Compound & Space group & System & Method & Remark & Result & experimental value \\
\hline
pyrite-type RuS2 & Pa-3 & - & RPBE & - & mean atomic volume 15 Å³ per atom & volume 14.72 Å³/atom (diffraction) \\
Heusler Ni2TiGa & Fm-3m & - & r2SCANh & - & mean atomic volume 12 Å³ per atom & volume 12.71 Å³/atom (diffraction) \\
baghdadite (Ca$_3$ZrSi$_2$O$_9$) & - & geometry optimized at the r²SCAN-D4 level & r²SCAN & of the electrons alone, at long wavelengths & optical index n 1.77; double refraction 0.0268 & refractive index 1.658 (baghdadite, single crystal, at 589 nm, middle principal value, natural, about 11% Ti on Zr site) \\
orthorhombic BaNiF$_4$ & Cmc2$_1$ & - & HSE06+D3 & - & spin moment at the Ni site 1.74 Bohr magnetons & ordered moment 2 μB (for Ni, approximate; moments along b axis) \\
C14 HfMn2 & P63/mmc & - & rVV10 & - & spin moment at the Hf site 0.09 Bohr magnetons; spin moment at the Mn site 0.99 Bohr magnetons & - \\
rock salt NiO & - & - & PBE+U & - & incompressibility 181 GPa & bulk modulus 199 GPa (halite, static compression) \\
L21 Ru$_2$MnGa & - & - & RPBE & in its own antiferromagnetic order & magnetic moment per atom 0.0 Bohr magnetons per atom & - \\
hexagonal Ce$_3$Ga$_3$Ge$_2$O$_{10}$S$_3$ & P-62c & - & PBE0 & - & formation energy -2.3 eV atom⁻¹ & - \\
K2NiF4-type Sr$_2$TiO$_4$ & - & - & r²SCAN & - & calculated min. direct gap 2.59 eV & - \\
rock-salt BaS & Fm-3m & on the r2SCAN+rVV10 structure & HSE06 with spin-orbit coupling & - & calculated E$_g$ 3.1 eV & band gap 3.8 eV (rock salt, indirect) \\
antifluorite Li2Te & Fm-3m & - & revPBE+D3 & - & calculated E$_g$ 2.4 eV & - \\
triclinic ZnMoO$_4$ & - & - & HSE06 & - & optical dielectric constant 3.25 & - \\
KLuW2O8 & C2/c & - & HSEsol & - & a 10.556 Å; cell length b 10.212 Å; c 7.398 Å; angle β between lattice vectors a and c 130.85 deg & a = 10.576, b = 10.214, c = 7.487 Å (single crystal, single-crystal X-ray diffraction, on the paper's own axes) \\
hexagonal Pd$_2$Si & - & - & vdW-DF-cx & - & magnetic moment per atom 0.0 Bohr magnetons per atom & - \\
alpha-SrTa$_2$O$_6$ & - & - & HSE06 & - & calculated min. direct gap 4.82 eV & band gap 4.4 eV (orthorhombic) \\
rhombohedral B$_4$C & - & r²SCAN-relaxed geometry & QSGW with the vertex & - & calculated min. direct gap 2.74 eV & band gap 2.09 eV (boron carbide, exact stoichiometry not stated; later revised value) \\